Calculated properties

monoclinic Li2ScNpTe4 (P2/m, No. 10) by r²SCAN+rVV10 → μ_0M_s 0.21 T
tetragonal Mg30ZnNiO32 (P4/mmm, No. 123) by r²SCAN+U → zinc electric field gradient (V_zz) 0.55 ×10²¹ V/m², (V_xx − V_yy)/V_zz at the Zn site 0.00, magnitude of C_Q(Zn) 1.63 MHz, highest NQR transition frequency for Zn 0.489 MHz, nickel electric field gradient (V_zz) -0.64 ×10²¹ V/m², (V_xx − V_yy)/V_zz at the Ni site 0.00
Sc2Co5ZnB2 (P4/mbm) by r2SCAN → ⟨q_Bader⟩(Sc) 1.54 e, ⟨q_Bader⟩(Co) -0.37 e, ⟨q_Bader⟩(Zn) -0.08 e, ⟨q_Bader⟩(B) -0.57 e
trigonal Cs3NaOs2O8 (P-3m1, No. 164) by r²SCAN shifted to the HSE06 gap → theoretical absorption threshold measured from the band-gap energy 0.06 eV, direct-transition absorption onset at α = 10 × 10⁴ cm⁻¹ 2.70 eV, optical absorption coefficient for vertical transitions at a wavelength of 589 nm 0.00 per μm, ideal solar cell efficiency for a 0.5 μm thick absorber with direct absorption only 9.1 %
rhombohedral BiScS3 (R3c, No. 161) by r2SCAN → ⟨V_Bader⟩(Bi) 22.9 Å^3, ⟨V_Bader⟩(Sc) 10.3 Å^3, ⟨V_Bader⟩(S) 29.0 Å^3
cubic MgZr6Zn23 (Fm-3m, No. 225) by r2SCAN → magnesium electric field gradient (V_zz) 0.00 ×10²¹ V/m², zirconium electric field gradient (V_zz) 3.76 ×10²¹ V/m², (V_xx − V_yy)/V_zz at the Zr site 0.00, magnitude of C_Q(Zr) 16.0 MHz, highest NQR transition frequency for Zr 4.80 MHz
tetragonal Sr2Pt4Ge3Bi (P-4m2, No. 115) by r2SCAN → reflectivity at 450 nm 46 %, reflectivity at 550 nm 55 %, reflectivity at 633 nm 58 %, reflectivity at 650 nm 59 %
monoclinic KAgCdS2 (P2/c, No. 13) by HSE06 → theoretical band-gap energy 2.98 eV; vs lab value: KAgCdS2 (alloy, P-3m1): band gap = 1.92 eV (diffuse reflectance)
C12H4B2Br2Cl4 (C2/c) by r²SCAN+rVV10 → G-modulus 6.3 GPa, Young's modulus of elasticity 16.1 GPa, Poisson's coefficient ν 0.28, density ρ 2.24 g cm⁻³, B 12.0 GPa, A^U 1.7
tetragonal Cr4AlSi (P4/mmm, No. 123) by r2SCAN → magnetic moment per atom 0.13 μ_B/atom
C3H5N5O2 (C2/c) by r²SCAN+rVV10 → electron density-of-states effective mass 9.3 m0, CB effective density of states at 300 K 7.2e+20 cm⁻³, energy separation to the next conduction band 0.00 eV, effective mass (holes) 15 m0, density of states effective mass of holes 15 m0, effective density of states in the valence band at 300 K 1.5e+21 cm⁻³
orthorhombic LaCuZn2Ga (Imm2, No. 44) by r2SCAN → V/N 18.9 Å³/atom